Calculated properties

Within HSE06+D3(BJ), Mo3Se7TaTe in P3m1, #156 is found to have an elastic stiffness constant C33 of 91.89 GPa, an elastic stiffness constant C44 of 29.17 GPa and a Hill-averaged Poisson ratio of 0.204. Within r2SCAN+rVV10, NOTa4 in I-4m2, #119 (in the Ta4CN lattice) is found to have a DOS within ~0.2 eV of E_F of 0.411 states/eV per atom. Ga2RhRu in P4/mmm, #123 was studied in PBEsol, where its elastic stiffness constant C13 equals 162.0 GPa, its elastic stiffness constant C33 equals 342.0 GPa, its elastic stiffness constant C44 equals 106.1 GPa, its Hill-averaged Poisson ratio equals 0.303, its polycrystalline longitudinal elastic wave velocity v_l equals 5.780 km s⁻¹ and its polycrystalline transverse sound velocity equals 3.070 km s⁻¹. Within LDA+SOC, VZn3 in P63/mmc, #194 is found to have a magnetization M of 0.17 Bohr magnetons per atom. GaInRb2S4 in P2/m, #10 was studied in PBEsol, where its modulus of rigidity (Hill average) equals 23.38 GPa, its VRH Young's modulus equals 60.74 GPa, its Hill-averaged Poisson ratio equals 0.299, its polycrystalline longitudinal elastic wave velocity v_l equals 4.362 km s⁻¹ and its polycrystalline transverse sound velocity equals 2.335 km s⁻¹. Within LDA, MgHfIrGa in F-43m is found to have a compression modulus of 171 GPa. Within Tersoff (force field), Ge3Si11 in R3m is found to have an elastic stiffness constant C44 of 47.68 GPa, a Hill-averaged Poisson ratio of 0.257, a calculated Vickers hardness (empirical relation) of 8.128 GPa, a polycrystalline longitudinal elastic wave velocity v_l of 7.355 km s⁻¹, a polycrystalline transverse sound velocity of 4.208 km s⁻¹ and a Debye temperature from elastic constants of 508.1 K. CsIrSe2 in P-3m1, #164 was studied in PBEsol, where its frequency of the lowest Γ-point optical mode (negative values denote imaginary frequencies) equals 53.79 cm-1, its average high-frequency dielectric constant equals 10.72 and its long-wavelength refractive index n_∞ averaged over polarisation directions equals 3.274. Nb5W2 in R-3m, #166 was studied in BEEF-vdW, where its mean atomic volume equals 17.5 A^3/atom. Within r²SCAN, Mg2S3Zn in P-3m1, #164 is found to have a formation energy per atom of -1.34 eV/atom. As4B4GaSb in I-4, #82 was studied in r²SCAN, where its hole effective mass (harmonic mean over directions) equals 0.251 m_e and its maximum zone-centre vibrational frequency of the computational cell equals 643.1 cm-1. BaPtZn3 in I4mm, #107 was studied in PBEsol, where its mean atomic volume equals 20.6 A^3/atom. InO2P in R-3m, #166 was studied in PBEsol, where its DOS within ~0.2 eV of E_F equals 0.181 states/eV per atom, its mean carrier speed at the Fermi energy equals 9.033 10⁵ m/s, its modulus of rigidity (Hill average) equals 50.86 GPa, its VRH Young's modulus equals 135.0 GPa, its elastic stiffness constant C11 equals 168.7 GPa and its elastic stiffness constant C12 equals 86.84 GPa. Within OFR2, PPdY in P63/mmc, #194 (under biaxial strain of +2% in the (0001) plane) is found to have a mean atomic volume of 18.8 A^3/atom. Within PBEsol, Hf4SiGe3 in Pm is found to have a formation energy per atom of -0.77 eV/atom. Within PBEsol, inverse perovskite InNSc3 is found to have a mean atomic volume of 17.3 A^3/atom. Experiment gives it a volume of 17.60 Å³/atom (diffraction).